Simulation summary

formula; symmetry; case; theory; remark; result; experimental value
Cd3HgS3Se; Cm; -; HSE06; -; volume 26.5 Å³ per atom; -
tetragonal Fe2PtPd(110) slab; P4/mmm, tetragonal; film 9.5 angstroms in thickness; PBEsol; -; net magnetic moment 1.68 μB per atom; -
rhombohedral ordered Mg0.5Cd0.5Se0.25Te0.75; R3m, rhombohedral; In-for-Cd substitution (In_Cd) (next to 4 Te), site fraction 1/8; GAM; -; "computed widest gap near the Fermi level 0.923 eV; computed gap between filled and empty levels 0.000 eV"; -
monoclinic Sr2Ag2ZrS5(010) slab; C2/m, monoclinic; film 3.9 angstroms in thickness; HISS; -; ionization potential 6.83 eV; -
triclinic ordered In0.25Ga0.375Al0.375Sb; P1, triclinic; Te-for-Sb substitution (Te_Sb) (site 6 of 8), site fraction 1/16; HSE06; -; computed gap between filled and empty levels 0.000 eV; -
hexagonal CaPtP(11-20) slab; P-6m2, hexagonal; film 22.1 angstroms in thickness; HSE06; -; computed band gap 0.00 eV; -
VCoNi3Si7; Amm2; As substituting for Si (site 3 of 5), 1 in 14; HSE06; -; density of states within about 0.4 eV of the Fermi level 0.304 states/eV per atom; -
rhombohedral Mn3WO6; R-3, rhombohedral; -; PBEsol; not the ground state; largest spin moment on one atom 4.094 μB; Mn3WO6 (Ni3TeO6-type, R3): ordered moment = 4.2 μB (for Mn, 5 K, neutron powder diffraction)
InGaS2; P21/m; (010) surface, 7.3 Å film; HISS; -; ionization potential 5.76 eV; -
cubic LiInRh4O8; F-43m, cubic; -; r2SCAN; -; lattice constant a 8.648 Å; -
zinc-blende indium nitride; -; Ga-for-In substitution (Ga_In), site fraction 1/16; PBEsol0; -; "computed widest gap near the Fermi level 1.172 eV; computed gap between filled and empty levels 1.172 eV"; undoped InN (zincblende, F-43m): band gap = 0.61 eV (direct)
beta-RbCrCl3; C2/m; -; PBEsol+DMFT; not the ground state; "largest lasting moment of a d shell in the paramagnet 3.945 μB; largest instantaneous moment of a d shell 3.997 μB"; -
HfZr2TiS6O2; C2; -; r2SCAN; doubtful: the cell and its end members may not have kept one structure; energy of mixing from HfZr2TiO8 and HfZr2TiS8 in the C222 structure 210.3 meV/atom; -
monoclinic ordered Cd0.4Hg0.2Zn0.4S; Cm, monoclinic; neutral vacant Zn site (Vac_Zn) (site 1 of 2), supercell size: 30 atoms, reference: pure elements; PBEsol+D3; doubtful: it includes the strain energy of another functional's geometry; formation energy 4.13 eV; -
kaliochalcite (KH3Cu2S2O10); -; neutral vacant Cu site (Vac_Cu), supercell size: 36 atoms; r2SCAN; -; "mean outward shift of the defect site's first shell of neighbours 0.062 Å; largest shift of a host atom 0.389 Å"; -
orthorhombic calcium orthogermanate; Fddd, orthorhombic; In-for-Ge substitution (In_Ge), site fraction 1/4; r2SCAN; -; "lattice constant a 6.401 Å; lattice constant b 10.32 Å; lattice constant c 12.18 Å; mean distance from the doped site to its 4 nearest neighbours 2.013 Å; change in volume per atom 3.125 %"; -
monoclinic MgGaAs(100) slab; C2, monoclinic; film 14.8 angstroms in thickness; HSE12s; doubtful: it includes the strain energy of another functional's geometry; surface energy 0.50 J/m²; -
orthorhombic Au6Ag5Cu; Immm, orthorhombic; -; PBEsol; without LO-TO splitting; highest zone-center phonon frequency 171 cm⁻¹; -
orthorhombic ordered GaTe0.5Se0.5; Pnma, orthorhombic; isolated sheet, 1-layer slab; HSE06+BSE; -; "binding energy of the lowest direct exciton 0.505 eV; energy of the lowest bright exciton 2.020 eV"; -
SrWO4; C2/c; Bi substituting for W, 1 in 4; PBEsol; doubtful: it relaxed to a cell whose proportions differ from the given one's by over 8%; "computed widest gap near the Fermi level 2.096 eV; computed gap between filled and empty levels 0.000 eV"; -
tetragonal ScFeC2(100) slab; P4/nmm, tetragonal; film 5.0 angstroms in thickness; PBEsol; -; work function 3.97 eV; -
orthorhombic RbAu2AsS4(100) slab; I222, orthorhombic; film 9.3 angstroms in thickness; vdW-DF-C09; doubtful: it includes the strain energy of another functional's geometry; surface energy 0.44 J/m²; -
trigonal SrPbTeO6; P312, trigonal; neutral O self-interstitial (O_i), supercell size: 27 atoms; HSE06; -; "computed widest gap near the Fermi level 2.885 eV; computed gap between filled and empty levels 2.885 eV"; -
MoSi2-type Au2Al(100) slab; -; film 11.7 angstroms in thickness; r2SCAN; -; density of states within about 0.2 eV of the Fermi level 0.250 states/eV per atom; -
chalcopyrite-type CuPN2; -; Sn-for-P substitution (Sn_P), site fraction 1/10; rVV10+U; -; "net spin moment of the cell 1 μB; largest spin moment on one atom 0.097 μB"; -
RhPtCu4; P4/mmm; (110) surface, 5.7 Å film; PBEsol; -; surface energy 2.09 J/m²; -
Sc4Ir3Ag; R-3m; (11-20) surface, 4.6 Å film; PBEsol; -; surface energy 1.56 J/m²; -
ScMnGe; P4/nmm; (001) surface, 13.4 Å film; PET-OMat-S (machine-learned potential); -; surface energy 0.72 J/m²; -
rhombohedral ordered In0.6Ga0.4As0.8Sb0.2(11-20) slab; R3m, rhombohedral; film 8.5 angstroms in thickness; MS0; doubtful: it includes the strain energy of another functional's geometry; surface energy 0.46 J/m²; -
β-zirconium monosilicide(100) slab; -; film 11.2 angstroms in thickness; HSE06; doubtful: it includes the strain energy of another functional's geometry; surface energy 2.54 J/m²; -
rhombohedral GeBi2Te4; R-3m, rhombohedral; Zn-for-Bi substitution (Zn_Bi), site fraction 1/8; LDA; -; "computed widest gap near the Fermi level 0.743 eV; computed gap between filled and empty levels 0.000 eV"; undoped GeBi2Te4 (R-3m): band gap = 0.2 eV
orthorhombic GaAlNAs(100) slab; Pmn21, orthorhombic; film 5.2 angstroms in thickness; HISS; -; computed band gap 1.86 eV; -